Calculations on a sheet of GeSe (-1% biaxial strain in its plane) with DFT-PBE yield an ionisation energy of 4.37 eV.

Calculations on Rb₃MgNi₂F₉ (space group P6₃/mmc) with DFT-r2SCAN yield a net magnetic moment μ of 0.27 μB/atom.

Experimentally, GaN (P63mc) has a volume of 11.52 Å³/atom (diffraction). With PBE+D3(BJ), we obtain for wurtzite gallium nitride (space group P6₃mc) a volume of 11.5 Å³ per atom.

Calculations on KCdSb (space group P4/nmm) (uniaxial strain ε = -1.5% along [110]) with SevenNet-0+D3(BJ) (machine-learned potential) yield a strain energy of 0.444 meV/atom and a σ_uniaxial (tensile > 0) of -0.310 GPa.

Calculations on Mg3Zn2O5 (space group R-3m) with DFT-r2SCAN (remark: doubtful: it includes the strain energy of another functional's geometry) yield a ΔHf of -2.40 eV per atom.

With LAK, we obtain for ordered W₀.₁₂₅Mo₀.₈₇₅N (space group P3m1) a density of states within about 0.4 eV of the Fermi energy of 0.372 states/eV per atom.

With DFT-r2SCAN, we obtain for In₅Al₂As₅Sb₂ (space group R3m) a unit-cell parameter a of 4.329 angstrom, a length of lattice vector c of 74.25 angstrom, a D_calc of 5.151 g/cc and a mean nearest-neighbor separation of 2.593 angstrom.

Calculations on Zn₃SeTe₂ (space group Imm2) with DFT-PBE yield a conduction-band effective mass of 0.08 mₑ.